Mg2LiCuV2O8 (space group Amm2, no. 38) / PET-MAD-S 1.6 (machine-learned potential) / volume 11 Å³ per atom
Hf2PtS6 (space group P-3m1, no. 164) / MS0 / calculated band gap 1.0 eV
Ni3SbSn2 (space group P6/mmm, no. 191) / N12 / calculated band gap 0.0 eV
W5MoN6 (space group P3m1, no. 156) / r2SCAN / volume 12 Å³ per atom
Sc6Se3Te2O (space group C2/m, no. 12) / PBEsol / volume 20 Å³ per atom
RbScSe2 (space group P-3m1, no. 164) / r2SCAN / volume 28 Å³ per atom
Rb2GeCl2Br4 (space group C2/m, no. 12) / mTASK (remark: doubtful) / hole mass (harmonic mean over directions) 1.281 m_e
In2TeMoO8 (space group Cmmm, no. 65) / PBEsol (remark: without LO-TO splitting) / highest zone-center phonon frequency 758 cm⁻¹
LaSe2 (space group C2/m) / r2SCAN (remark: without LO-TO splitting) / highest zone-center phonon frequency 226 cm⁻¹
GeSbAs2 (space group Cm) / r2SCAN / volume 24 Å³ per atom
ZnO (zinc oxide) (space group R3m, no. 160) / PBEsol (remark: without LO-TO splitting) / highest zone-center phonon frequency 538 cm⁻¹ [observed: ZnO (P63mc): highest zone-centre phonon = 551.7 cm⁻¹ (single crystal, 10 K, inelastic neutron scattering)]
NbVO5 (space group Ama2, no. 40), +3.6% biaxial strain in the (001) plane / r2SCAN / lowest optical phonon at the zone centre (negative if imaginary) 42.76 cm⁻¹ / mean electronic relative permittivity 3.450 / long-wavelength refractive index (mean over directions) 1.857
Ba3SeO6 (space group R-3, no. 148) / HSE06+BSE / binding energy of the lowest direct exciton 1.105 eV / refractive index at 589 nm with excitons 2.021
Li3H3I2ClBr3 (space group Cm, no. 8), +1% biaxial strain in the (001) plane / r2SCAN+D3(BJ)-ATM / mean electronic relative permittivity 2.784 / long-wavelength refractive index (mean over directions) 1.669
FePdRhGe (space group F-43m) / LDA / density of states within about 0.2 eV of the Fermi level 1.101 states/eV per atom / mean Fermi velocity 2.392 10⁵ m/s / spin polarisation near the Fermi level -48.89 % / largest spin moment on one atom 2.938 μB
HgZn4SSe4 (space group R3m, no. 160), -1% biaxial strain in the (10-10) plane / Stillinger-Weber (force field) (remark: without LO-TO splitting) / highest zone-center phonon frequency 435 cm⁻¹